Calculated properties

Task: estimate the r2SCAN+U result for BaFe₂(P₂O₇)F₂ (Pmmn, orthorhombic).
Answer: volume 13 Å³/atom
When it is measured, the volume is 13.35 Å³/atom (diffraction).